Computed values

tetragonal B5N4P (I-4, No. 82), under uniaxial strain of +1.6% in the [001] direction
functional: PET-OMat-S (machine-learned potential)
average lattice thermal conductivity at room temperature: 161.0 W m⁻¹ K⁻¹
in-plane (⊥ c) lattice thermal conductivity at room temperature: 160.0 W m⁻¹ K⁻¹
lattice contribution to the c-axis thermal conductivity at room temperature: 163.0 W m⁻¹ K⁻¹
Tr(κ_L)/3 at room temperature with zero isotopic mass variance: 183.0 W m⁻¹ K⁻¹

monoclinic KSbS2 (C2/c, No. 15), under uniaxial strain of +1.5% in the [010] direction
functional: PET-MAD-S 1.6+D3(BJ) (machine-learned potential)
average lattice thermal conductivity at room temperature: 1.512 W m⁻¹ K⁻¹
Tr(κ_L)/3 at room temperature with zero isotopic mass variance: 1.517 W m⁻¹ K⁻¹
observed: unstrained KSbS2 (C2/c): thermal conductivity 1.58 W/(m K) (300 K)

tetragonal SnHfO4 (P-421m, No. 113)
functional: PET-OMAD-S (machine-learned potential)
average lattice thermal conductivity at room temperature: 16.82 W m⁻¹ K⁻¹
in-plane (⊥ c) lattice thermal conductivity at room temperature: 15.28 W m⁻¹ K⁻¹
lattice contribution to the c-axis thermal conductivity at room temperature: 19.91 W m⁻¹ K⁻¹
Tr(κ_L)/3 at room temperature with zero isotopic mass variance: 17.07 W m⁻¹ K⁻¹

r-boron nitride (R3m, No. 160)
functional: r2SCAN+rVV10
remark: doubtful: two programs disagree under rev-vdW-DF2
average lattice thermal conductivity at room temperature: 224.6 W m⁻¹ K⁻¹
in-plane (⊥ c) lattice thermal conductivity at room temperature: 331.6 W m⁻¹ K⁻¹
lattice contribution to the c-axis thermal conductivity at room temperature: 10.38 W m⁻¹ K⁻¹
Tr(κ_L)/3 at room temperature with zero isotopic mass variance: 286.1 W m⁻¹ K⁻¹
observed: BN (cubic, F-43m): thermal conductivity 6 W/(cm K) (300 K); BN (h-BN, P63/mmc): thermal conductivity 390 W/(m K) (in the basal plane, 298 K); BN (hexagonal (α-BN), P63/mmc): thermal conductivity 2.9 W/(m K) (along c)

tetragonal ScGe2TaO8 (I-4, No. 82)
functional: r2SCAN
remark: doubtful: two programs disagree under PBEsol
average lattice thermal conductivity at room temperature: 8.199 W m⁻¹ K⁻¹
in-plane (⊥ c) lattice thermal conductivity at room temperature: 9.239 W m⁻¹ K⁻¹
lattice contribution to the c-axis thermal conductivity at room temperature: 6.119 W m⁻¹ K⁻¹
Tr(κ_L)/3 at room temperature with zero isotopic mass variance: 8.258 W m⁻¹ K⁻¹

rhombohedral bismuth indate (R3c, No. 161)
functional: PET-MAD-S 1.6 (machine-learned potential)
average lattice thermal conductivity at room temperature: 4.335 W m⁻¹ K⁻¹
in-plane (⊥ c) lattice thermal conductivity at room temperature: 4.351 W m⁻¹ K⁻¹
lattice contribution to the c-axis thermal conductivity at room temperature: 4.303 W m⁻¹ K⁻¹
Tr(κ_L)/3 at room temperature with zero isotopic mass variance: 4.336 W m⁻¹ K⁻¹

tetragonal AlMg2NaS4 (I-42m, No. 121)
functional: r2SCAN
average lattice thermal conductivity at room temperature: 7.721 W m⁻¹ K⁻¹
in-plane (⊥ c) lattice thermal conductivity at room temperature: 8.009 W m⁻¹ K⁻¹
lattice contribution to the c-axis thermal conductivity at room temperature: 7.147 W m⁻¹ K⁻¹
Tr(κ_L)/3 at room temperature with zero isotopic mass variance: 7.806 W m⁻¹ K⁻¹

orthorhombic PbSnSi2O8 (Cmmm, No. 65)
functional: r2SCAN
remark: doubtful: two programs disagree under PBEsol
average lattice thermal conductivity at room temperature: 10.60 W m⁻¹ K⁻¹
Tr(κ_L)/3 at room temperature with zero isotopic mass variance: 10.72 W m⁻¹ K⁻¹

zinc-blende aluminium phosphide (F-43m, No. 216), (111) in-plane biaxial strain of +3%
functional: PET-OMAD-S (machine-learned potential)
average lattice thermal conductivity at room temperature: 73.35 W m⁻¹ K⁻¹
in-plane (⊥ c) lattice thermal conductivity at room temperature: 72.16 W m⁻¹ K⁻¹
lattice contribution to the c-axis thermal conductivity at room temperature: 75.74 W m⁻¹ K⁻¹
Tr(κ_L)/3 at room temperature with zero isotopic mass variance: 73.35 W m⁻¹ K⁻¹
observed: unstrained AlP (zincblende, F-43m): thermal conductivity 90 W/(m K) (298 K), thermal conductivity 0.9 W/(cm K)

Mg2SeS (P3m1), 2 + 2 superlattice
functional: PBEsol
average lattice thermal conductivity at room temperature: 10.26 W m⁻¹ K⁻¹
in-plane (⊥ c) lattice thermal conductivity at room temperature: 12.42 W m⁻¹ K⁻¹
lattice contribution to the c-axis thermal conductivity at room temperature: 5.940 W m⁻¹ K⁻¹
Tr(κ_L)/3 at room temperature with zero isotopic mass variance: 10.71 W m⁻¹ K⁻¹

half-Heusler TiCoSb (F-43m), +0.8% biaxial strain in the (001) plane
functional: PET-OMAD-S (machine-learned potential)
average lattice thermal conductivity at room temperature: 17.47 W m⁻¹ K⁻¹
in-plane (⊥ c) lattice thermal conductivity at room temperature: 17.34 W m⁻¹ K⁻¹
lattice contribution to the c-axis thermal conductivity at room temperature: 17.74 W m⁻¹ K⁻¹
Tr(κ_L)/3 at room temperature with zero isotopic mass variance: 17.80 W m⁻¹ K⁻¹
observed: TiCoSb (half-Heusler, F-43m): thermal conductivity 25 W/(m K) (323 K, undoped); unstrained TiCoSb (F-43m): thermal conductivity 25 W/(m K) (300 K); unstrained TiCoSb (half-Heusler, F-43m): thermal conductivity 8.07 W/(m K) (300 K, lattice part, electronic part subtracted by Wiedemann-Franz law)

trigonal LaRbS2 (P-3m1, No. 164)
functional: PET-OMAD-S (machine-learned potential)
average lattice thermal conductivity at room temperature: 2.124 W m⁻¹ K⁻¹
in-plane (⊥ c) lattice thermal conductivity at room temperature: 2.512 W m⁻¹ K⁻¹
lattice contribution to the c-axis thermal conductivity at room temperature: 1.348 W m⁻¹ K⁻¹
Tr(κ_L)/3 at room temperature with zero isotopic mass variance: 2.128 W m⁻¹ K⁻¹

trigonal ZnCdS2 (P3m1, No. 156)
functional: r2SCAN
average lattice thermal conductivity at room temperature: 10.12 W m⁻¹ K⁻¹
in-plane (⊥ c) lattice thermal conductivity at room temperature: 10.21 W m⁻¹ K⁻¹
lattice contribution to the c-axis thermal conductivity at room temperature: 9.937 W m⁻¹ K⁻¹
Tr(κ_L)/3 at room temperature with zero isotopic mass variance: 10.65 W m⁻¹ K⁻¹

rhombohedral Al2PSb (R3m, No. 160)
functional: PET-MAD-S 1.6+D3(BJ) (machine-learned potential)
average lattice thermal conductivity at room temperature: 34.04 W m⁻¹ K⁻¹
in-plane (⊥ c) lattice thermal conductivity at room temperature: 36.90 W m⁻¹ K⁻¹
lattice contribution to the c-axis thermal conductivity at room temperature: 28.32 W m⁻¹ K⁻¹
Tr(κ_L)/3 at room temperature with zero isotopic mass variance: 34.68 W m⁻¹ K⁻¹

wurtzite zinc(II) selenide (P63mc, No. 186)
functional: r2SCAN
average lattice thermal conductivity at room temperature: 17.62 W m⁻¹ K⁻¹
in-plane (⊥ c) lattice thermal conductivity at room temperature: 17.21 W m⁻¹ K⁻¹
lattice contribution to the c-axis thermal conductivity at room temperature: 18.42 W m⁻¹ K⁻¹
Tr(κ_L)/3 at room temperature with zero isotopic mass variance: 18.65 W m⁻¹ K⁻¹
observed: ZnSe (F-43m): thermal conductivity 18 W/(m K) (polycrystal, CVD), thermal conductivity 18 W/(m K) (300 K, CVD material), thermal conductivity 0.19 W/(cm K), or 19 W/(m K) (300 K, lattice part)

ScGaAl2N4 (Cmmm), +1% biaxial strain in the (100) plane
functional: PET-OMat-S (machine-learned potential)
average lattice thermal conductivity at room temperature: 8.307 W m⁻¹ K⁻¹
Tr(κ_L)/3 at room temperature with zero isotopic mass variance: 8.334 W m⁻¹ K⁻¹

tetragonal Al3Ga2InP6 (P-4m2, No. 115), external pressure of 0.5 GPa
functional: PET-OMAD-S (machine-learned potential)
average lattice thermal conductivity at room temperature: 26.81 W m⁻¹ K⁻¹
in-plane (⊥ c) lattice thermal conductivity at room temperature: 31.21 W m⁻¹ K⁻¹
lattice contribution to the c-axis thermal conductivity at room temperature: 18.01 W m⁻¹ K⁻¹
Tr(κ_L)/3 at room temperature with zero isotopic mass variance: 27.11 W m⁻¹ K⁻¹

orthorhombic La2BaO4 (Cmcm, No. 63)
functional: PET-MAD-S 1.6 (machine-learned potential)
average lattice thermal conductivity at room temperature: 3.684 W m⁻¹ K⁻¹
Tr(κ_L)/3 at room temperature with zero isotopic mass variance: 3.689 W m⁻¹ K⁻¹

fluorite cadmium(II) fluoride (Fm-3m, No. 225), under uniaxial strain of -2.25% in the [111] direction
functional: r2SCAN
remark: doubtful: two programs disagree under PBEsol
average lattice thermal conductivity at room temperature: 5.250 W m⁻¹ K⁻¹
in-plane (⊥ c) lattice thermal conductivity at room temperature: 5.019 W m⁻¹ K⁻¹
lattice contribution to the c-axis thermal conductivity at room temperature: 5.711 W m⁻¹ K⁻¹
Tr(κ_L)/3 at room temperature with zero isotopic mass variance: 5.270 W m⁻¹ K⁻¹
observed: unstrained CdF2 (Fm-3m): thermal conductivity 4.4 W/(m K) (300 K, steady-state longitudinal heat flow), thermal conductivity 4.3 W/(m K) (300 K)

tetragonal ZnMgLi2As2 (P-4m2, No. 115), (1,1) superlattice
functional: r2SCAN
average lattice thermal conductivity at room temperature: 5.592 W m⁻¹ K⁻¹
in-plane (⊥ c) lattice thermal conductivity at room temperature: 5.879 W m⁻¹ K⁻¹
lattice contribution to the c-axis thermal conductivity at room temperature: 5.018 W m⁻¹ K⁻¹
Tr(κ_L)/3 at room temperature with zero isotopic mass variance: 5.810 W m⁻¹ K⁻¹

orthorhombic HgCd2SeTe2 (Imm2, No. 44)
functional: PBEsol
remark: doubtful: two programs disagree under PBEsol
average lattice thermal conductivity at room temperature: 1.533 W m⁻¹ K⁻¹
Tr(κ_L)/3 at room temperature with zero isotopic mass variance: 1.540 W m⁻¹ K⁻¹

zinc-blende magnesium sulphide
functional: r2SCAN
average lattice thermal conductivity at room temperature: 44.11 W m⁻¹ K⁻¹
Tr(κ_L)/3 at room temperature with zero isotopic mass variance: 46.83 W m⁻¹ K⁻¹

tetragonal aluminium nitride (P42/mnm, No. 136)
functional: PET-MAD-S 1.6+D3(BJ) (machine-learned potential)
average lattice thermal conductivity at room temperature: 214.5 W m⁻¹ K⁻¹
in-plane (⊥ c) lattice thermal conductivity at room temperature: 185.0 W m⁻¹ K⁻¹
lattice contribution to the c-axis thermal conductivity at room temperature: 273.6 W m⁻¹ K⁻¹
Tr(κ_L)/3 at room temperature with zero isotopic mass variance: 214.7 W m⁻¹ K⁻¹
observed: AlN (2H, P63mc): thermal conductivity 2.85 W/(cm K); AlN (wurtzite, P63mc): thermal conductivity 260 W/(m K), thermal conductivity 2.85 W/(cm K) (300 K, highest measured value)

tetragonal Al4AsSb3 (P-4m2, No. 115), under uniaxial strain of -2% in the [100] direction
functional: PET-MAD-S 1.6 (machine-learned potential)
average lattice thermal conductivity at room temperature: 32.79 W m⁻¹ K⁻¹
in-plane (⊥ c) lattice thermal conductivity at room temperature: 34.87 W m⁻¹ K⁻¹
lattice contribution to the c-axis thermal conductivity at room temperature: 28.62 W m⁻¹ K⁻¹
Tr(κ_L)/3 at room temperature with zero isotopic mass variance: 33.47 W m⁻¹ K⁻¹